First-principles data

| Formula | Space group | Functional | Cell volume per atom [Å³ per atom] | measured |
|---|---|---|---|---|
| cubic TaNS | No. 198 | HSE | 14.1 | - |
| monoclinic TbInF₄ | No. 8 | r²SCAN | 16.9 | - |
| hexagonal GaSi₄As | No. 186 | r2SCAN+rVV10 | 20.8 | - |
| orthorhombic KCdCl₃ | No. 62 | r2SCAN+rVV10 | 25.1 | - |
| orthorhombic BaAg₉ | No. 65 | r2SCAN+rVV10 | 20.2 | - |
| YScO2F2 | P21 | r²SCAN | 12.8 | - |
| triclinic Cs₂Li₂TiO₄ | No. 2 | HSE | 17.3 | - |
| rhombohedral Y₆TaO₁₂ | No. 148 | r²SCAN | 13.5 | - |
| tetragonal AgPb₂Cu₂V₃O₁₂ | No. 142 | r2SCAN+U | 12.9 | - |
| orthorhombic Be₃B₈O₆N₆ | No. 25 | r²SCAN | 8.4 | - |
| orthorhombic Ba₂In₂O₄(O₂) | No. 38 | r²SCAN | 15.5 | - |
| triclinic Al₉O₁₂(NO₂)F₂ | No. 2 | r2SCAN+rVV10 | 9.4 | - |
| MoBeSi | Fdd2 | GGA-PBEsol | 12.2 | - |
| Sr2MgC6O6N6 | R-3 | HSE | 10.7 | - |
| orthorhombic K₂AgGaAs₂ | No. 72 | r2SCAN+rVV10 | 24.9 | - |
| rhombohedral ScInS₂ | No. 166 | r2SCAN+rVV10 | 22.3 | - |
| tetragonal PdHgTl₂ | No. 136 | r²SCAN | 25.2 | - |
| cubic Ta₄Co₄AlGe₃ | No. 215 | r²SCAN | 15.3 | - |
| tetragonal Zr₄Ni₄GaGe₂P | No. 121 | r²SCAN | 16.5 | - |
| tetragonal TiGeTe | No. 129 | r²SCAN | 21.7 | - |
| monoclinic ZnSi₃ON₄ | No. 9 | r²SCAN | 10.9 | - |
| hexagonal Sc₂TaMnC₄ | No. 194 | r²SCAN | 11.1 | - |
| ScNb7Ni2 | P4/mmm | r²SCAN | 16.8 | - |
| triclinic NaPbLaSn(P₂S₆)₂ | No. 1 | r²SCAN | 23.3 | - |
| tetragonal Ag₂MgIn₄Te₄Se₄ | No. 111 | r2SCAN+D4 | 31.1 | - |
| rhombohedral Ga₂S₃ | No. 166 | rev-vdW-DF2 | 19.1 | Ga2S3 (Cc): volume 21.34 Å³/atom (294 K, diffraction) |
| monoclinic TiV₂C₃ | No. 11 | GGA-PBEsol | 9.1 | - |
| orthorhombic Ti₃InO | No. 63 | r²SCAN | 14.9 | - |
| Sr3GeS2 | C2/m | r2SCAN+rVV10 | 28.2 | - |
| monoclinic Ga₄OSe₄ | No. 8 | r²SCAN | 24.2 | - |
| rhombohedral CaThP₂ | No. 166 | r²SCAN | 25.7 | - |
| orthorhombic Ga₇AsN₈ | No. 36 | r2SCAN+rVV10 | 11.9 | - |